| formula | symmetry | system | method | remark | result | expt. |
|---|---|---|---|---|---|---|
| rhombohedral TlAl16Sb15O48 | R3 | - | optB86b-vdW | - | density 4.77 g/cm³; energy above competing phases 46 meV/atom | - |
| orthorhombic Y3GeSe2 | Immm | - | r2SCAN+rVV10 | - | bulk modulus 79 GPa | - |
| tetragonal Ba16Ag8Sc7AlO32 | I4/mmm | - | r2SCAN | - | formation energy -2.70 eV per atom | - |
| triclinic Ag2HgSnSe3S | P1 | - | a search for surface states (r2SCAN+rVV10) | a learned potential puts a cut that couldn't be used 0.11 J/m² lower; a narrow gap among heavy atoms, without spin-orbit coupling | calculated semilocal surface band gap 0.23 eV | - |
| monoclinic Cu16Hg7OsSi8Te24S8 | Cm | - | HSE06 | - | calculated band gap 0.59 eV | - |
| orthorhombic ZrTa2C2 | Immm | (001)-oriented surface | r2SCAN+rVV10 | - | work function 2.67 eV | - |
| trigonal Bi4SiTe7 | P-3m1 | - | HSE06 | - | calculated least direct gap 0.97 eV; calculated band gap with spin-orbit coupling 0.00 eV | - |
| PuCoSi2 | P21/m | - | r2SCAN | - | bulk modulus 130 GPa | - |
| tetragonal BaCuSeF | P4/nmm | (101)-oriented surface | r2SCAN | - | surface energy 0.47 J/m² | - |
| tetragonal Ag2BeGeS4 | I-4 | - | r2SCAN+rVV10 | - | volume 19.5 Å³ per atom | - |
| triclinic Ag8Cd15Ga8GeS32 | P1 | (1-11)-oriented surface | r2SCAN | - | surface energy 0.39 J/m² | - |
| rock-salt CaTe | Fm-3m | - | evGW0 | - | calculated band gap 3.26 eV | optical gap = 4.1 eV |
| TiCo5 | Cmmm | (151) surface | r2SCAN | - | surface energy 2.58 J/m² | - |
| tetragonal carbon ditelluride | I-42d | no spin | r2SCAN+rVV10 | - | formation energy 0.94 eV per atom | - |
| monoclinic GaAlSe3 | Cc | - | r2SCAN | - | calculated band gap 1.99 eV | - |
| tetragonal SrIr4In2Ge4 | I-42m | - | r2SCAN | - | formation energy -0.55 eV per atom | - |